Co₂O₆SbTl in P6̄c2, treated as non-magnetic by DFT-r2SCAN => volume 14.7 Å^3/atom
Co2BeGe2 in Pnma by DFT-r2SCAN => volume 11.5 Å^3/atom
NaFeO₂ (sodium ferrite) in Cmc2₁ by r2SCAN+U => volume 12.7 Å^3/atom; vs expt.: NaFeO2 (Pna21): volume = 13.60 Å³/atom (diffraction)
CaCs₂F₆Mg in P6₃/mmc by r2SCAN0 => volume 16.9 Å^3/atom
Al2RuSe4 in Imma, no spin by DFT-r2SCAN => volume 20.7 Å^3/atom
GeNi₂Se₄ in P4̄m2 by r2SCAN+rVV10 => volume 21.3 Å^3/atom
Cs₂TeO₃ (caesium tellurite) in P3m1 by r2SCANh => volume 27.1 Å^3/atom
B₄FeMnW₄ in P4/mbm by DFT-r2SCAN => volume 10.6 Å^3/atom
LiS·H₂O in C2/m by DFT-r2SCAN => volume 14.9 Å^3/atom
InSeCl (indium selenochloride) in R3m by r2SCAN+rVV10 => volume 26.6 Å^3/atom
KSbSeTe in Pm by r2SCAN+rVV10 => volume 33.3 Å^3/atom
Cu₄LaSr in F4̄3m by DFT-PBEsol => volume 18.1 Å^3/atom
Bi₂O₆Zn in P4₂/mnm by DFT (LDA) => volume 12.5 Å^3/atom
CsRbTe in P-62m by r2SCAN+rVV10 => volume 47.8 Å^3/atom
MgMnN₂ in Fd3̄m by DFT-PBE => volume 9.2 Å^3/atom
BaFe3InO7 in P312 by DFT-r2SCAN => volume 14.0 Å^3/atom
RbSe₃Ta in Cmc2₁ by r2SCAN+rVV10 => volume 28.4 Å^3/atom
Si₃Ti₃V₂ in P6₃/mcm by DFT-PBE => volume 14.4 Å^3/atom
Cl₇Na₃Th in P6₃mc by r2SCAN+rVV10 => volume 25.0 Å^3/atom
KNi₂Se₂ in I4/mmm by r2SCAN+rVV10 => volume 19.7 Å^3/atom; vs expt.: volume = 20.49 Å³/atom (diffraction)
La₂MnO₆V in C2/m by r2SCAN+U => volume 12.5 Å^3/atom
GaNb₂Ti in P4₂/mmc by DFT-PBE => volume 17.1 Å^3/atom
KPt4Ge2 in R-3m, no spin by DFT-r2SCAN => volume 20.1 Å^3/atom
O₆Ta₃V in P1 by DFT-PBE => volume 13.2 Å^3/atom